DFT results

With PET-MAD-S 1.6 (machine-learned potential), we obtain for CRuTaW (No. 187) a bulk modulus of 280 GPa.
Calculations on zircon-type ScPO4 (I41/amd) with PBEsol yield a bulk modulus of 167 GPa.
Experimentally, Na (Im-3m) has a bulk modulus of 6.8 GPa (experimental value quoted from Kittel's table). With PET-OMAD-S (machine-learned potential), we obtain for Na (Im-3m) a bulk modulus of 8 GPa.
Calculations on PbHgO2 (R-3m) with PBEsol yield a bulk modulus of 61 GPa.
In experiments on unstrained TiN (Fm-3m), the bulk modulus is 292 GPa. With PBEsol, we obtain for titanium nitride (TiN) (No. 225) (on the lattice of HfN) a bulk modulus of 115 GPa.
As measured, unstrained Mg3Bi2 (P-3m1) has a bulk modulus of 38.4 GPa (resonant ultrasound spectroscopy). Calculations on Mg3Bi2 (P-3m1) (on the lattice of Mg3Sb2) with PBE yield a bulk modulus of 51 GPa.
Experiment gives CdAl2S4 (I-4) a bulk modulus of 44.6 GPa (tetragonal). With PBEsol, we obtain for defect chalcopyrite CdAl2S4 (I-4) a bulk modulus of 41 GPa.
Calculations on Co₆TiW (No. 187) with PBEsol yield a bulk modulus of 278 GPa.
Calculations on Ba2CuO2Br (R-3m) with PBEsol yield a bulk modulus of 46 GPa.
Experiment gives Ir (Fm-3m) a bulk modulus of 355 GPa (fcc). With r2SCAN, we obtain for face-centered cubic iridium a bulk modulus of 378 GPa.
Calculations on C₂HfTa (No. 129) with PBEsol yield a bulk modulus of 295 GPa.
With PBEsol, we obtain for Al₂CuRu₃ (No. 164) a bulk modulus of 227 GPa.
Calculations on BaCd (No. 221) with PET-OMAD-S (machine-learned potential) yield a bulk modulus of 23 GPa.
With PBEsol, we obtain for GePtZr (No. 216) a bulk modulus of 159 GPa.
With PBEsol, we obtain for C₃HfTaW (No. 107) a bulk modulus of 328 GPa.
With LDA, we obtain for InAl2P2As (I-4m2) a bulk modulus of 79 GPa.
With PBEsol, we obtain for Al₂Ti (No. 63) a bulk modulus of 110 GPa.
Calculations on NaBi (P4/mmm) with PBEsol yield a bulk modulus of 32 GPa.
Calculations on Mo₂PtW (No. 123) with PET-OMat-S (machine-learned potential) yield a bulk modulus of 257 GPa.
Calculations on LuAg2 (I4/mmm) with PBEsol yield a bulk modulus of 96 GPa.
With PET-OMAD-S (machine-learned potential), we obtain for AgBr₄Cu₃ (No. 221) a bulk modulus of 66 GPa.
With PBEsol, we obtain for HfN₂Zr (No. 187) a bulk modulus of 272 GPa.
With PBEsol, we obtain for Ca3Cd2Hg (P-3m1) a bulk modulus of 38 GPa.
Calculations on C₂TiV (No. 123) with r2SCAN yield a bulk modulus of 290 GPa.